{"formula": "chalcopyrite CuAlSe2", "sg": "I-42d", "case": "Ag substituting for Cu, 25% Ag", "measured": "undoped CuAlSe2 (I-42d): band gap 2.67 eV (295 K)", "xc": "N12-SX", "calculated max. energy gap near E_F [eV]": 2.290, "calculated E_LUMO − E_HOMO [eV]": 2.290}
{"formula": "ScZr4Cu", "sg": "No. 123", "case": "(101) surface, t_film = 12.3 Å", "xc": "PBEsol", "vacuum work function [eV]": 3.42}
{"formula": "Si4C3Ge", "sg": "Pmm2", "case": "N substituting for C (site 2 of 2), 16.7% N", "xc": "LDA+SOC", "density of electronic states g(E) within roughly 0.4 eV on either side of the Fermi level [states/eV per atom]": 0.150}
{"formula": "YSi", "sg": "No. 63", "xc": "HSE06", "calculated band gap E_g [eV]": 0.00}
{"formula": "Zr4Ni8AlGaSb2", "sg": "No. 12", "xc": "r2SCAN", "density of electronic states g(E) within roughly 0.4 eV on either side of the Fermi level [states/eV per atom]": 0.505, "energy relative to the composition-weighted average of Zr2Ni4GaSb and Zr2Ni4AlSb in their P-3m1 forms [meV atom⁻¹]": -0.278}
{"formula": "Sc4Pd2Al", "sg": "R-3m", "case": "(0001) surface, 22.0 Å film", "xc": "MS-B86bl", "remark": "doubtful: the cell isn't fully relaxed", "density of electronic states g(E) within roughly 0.2 eV on either side of the Fermi level [states/eV per atom]": 0.681}
{"formula": "LaIr3Ni2", "sg": "No. 191", "case": "Pd substitutional on Ni, 1 of 12 replaced", "xc": "r2SCAN", "substitutional energy [eV]": 0.22}
{"formula": "RbSb", "sg": "No. 19", "case": "(100) surface, t_film = 10.8 Å", "xc": "r2SCAN", "VBM depth below vacuum [eV]": 3.07}
{"formula": "Ga3BN2As2", "sg": "Cm", "case": "neutral Ga vacancy (site 2 of 3), 32-atom cell, from the pure elements", "xc": "HSE06", "remark": "doubtful: it includes the strain energy of another functional's geometry", "defect formation enthalpy ΔH_f [eV]": 3.16}
{"formula": "MgZn4Se4Te", "sg": "No. 44", "case": "(010) surface, t_film = 8.2 Å", "xc": "PET-OMat-S (machine-learned potential)", "surface energy per unit area [J/m²]": 0.30}
{"formula": "Ag2VAsO6", "sg": "No. 2", "case": "Pb substitutional on Ag (3-fold site), 1 of 8 replaced", "xc": "HSE06", "calculated max. energy gap near E_F [eV]": 1.402, "calculated E_LUMO − E_HOMO [eV]": 0.844, "net spin magnetisation per cell [Bohr magnetons]": 1, "maximum spin magnetic moment on a single atom [Bohr magnetons]": 0.692}
{"formula": "sanmartinite (ZnWO4)", "case": "Si substitutional on O (3-fold site), 1 of 16 replaced", "xc": "r2SCAN", "calculated E_LUMO − E_HOMO [eV]": 1.240}
{"formula": "TaSi2", "sg": "No. 151", "case": "Ir substitutional on Si, 1 of 18 replaced", "xc": "HSE06", "substitutional energy [eV]": 1.14}
{"formula": "La2Ir4ZnGe3", "sg": "No. 115", "case": "Hg substitutional on Zn, 1 of 4 replaced", "xc": "PBEsol", "density of electronic states g(E) within roughly 0.4 eV on either side of the Fermi level [states/eV per atom]": 0.536}
{"formula": "Lu2SiGeO7", "sg": "Cm", "xc": "PBEsol", "remark": "doubtful", "direction-averaged hole mass m_h (harmonic mean) [m_e]": 2.829}
{"formula": "Fe4Co5", "sg": "No. 139", "xc": "PBEsol", "net magnetization [Bohr magnetons per atom]": 2.13}
{"formula": "Pd5Zn6", "sg": "No. 12", "xc": "r2SCAN", "lattice parameter a [Å]": 7.225, "cell length b [Å]": 12.88, "c-axis lattice parameter [Å]": 4.317}
{"formula": "Ti2Cu3Al3", "sg": "Pmmm", "xc": "HSE06", "density of electronic states g(E) within roughly 0.4 eV on either side of the Fermi level [states/eV per atom]": 0.537}
{"formula": "HfV2O6", "sg": "C2/m", "case": "(110) surface, 9.7 Å film", "xc": "AM05", "maximum spin magnetic moment on a single atom [Bohr magnetons]": 0.990}
{"formula": "Sc2InN3", "sg": "P4/mmm", "case": "neutral In vacancy, 48-atom cell", "xc": "r²SCAN+D3(BJ)-ATM", "remark": "doubtful", "net spin magnetisation per cell [Bohr magnetons]": 0.174, "maximum spin magnetic moment on a single atom [Bohr magnetons]": 0.041}
{"formula": "Nb3Se4", "sg": "P63/m", "case": "Lu substituting for Nb, 1 in 12", "xc": "HSEsol", "density of electronic states g(E) within roughly 0.4 eV on either side of the Fermi level [states/eV per atom]": 0.192}
{"formula": "BeV2O6", "sg": "No. 5", "case": "neutral vacant O site (site 1 of 3), 36 atoms/cell", "xc": "PBEsol", "remark": "doubtful: differences from other cells or methods may come from unequal k-meshes, smearings or other settings", "maximum spin magnetic moment on a single atom [Bohr magnetons]": 0.750}
{"formula": "RbAu2PSe4", "sg": "No. 23", "case": "(100) surface, t_film = 12.8 Å", "xc": "HSE06", "calculated lowest direct band-gap energy E_dir [eV]": 2.525}
{"formula": "RbC", "sg": "No. 62", "xc": "HISS+SOC", "calculated band gap E_g [eV]": 5.50}